Computed values

## Ba4AgMo5O20 in P-1
r²SCANh results
energy of formation: -2.44 eV/atom

## Cs5SbO5 in Pna2_1
r2SCAN results
calculated band gap: 1.45 eV

## ZrGe7O16 in C2, (112) surface
r2SCAN results
surface energy: 0.89 J/m2

## BaCu6Si2 in Cmcm, (113) surface
r2SCAN results
surface energy: 1.15 J/m2

## FeIn2SnO6 in Ibca
r²SCAN+U results
density: 6.64 g/cm³
energy above competing phases: 6 meV/atom

## c-boron monophosphide
r2SCAN results
bulk modulus: 169 GPa
experimental value: bulk modulus 172 GPa

## KNaAgSeCl in Cmc21
DD-RSH-CAM with spin-orbit coupling results
calculated excess of the least direct gap over the band gap by DD-RSH-CAM: 0.01 eV

## Hf2NbC2 in C2/c
r2SCAN results
net moment: 0.00 μB/atom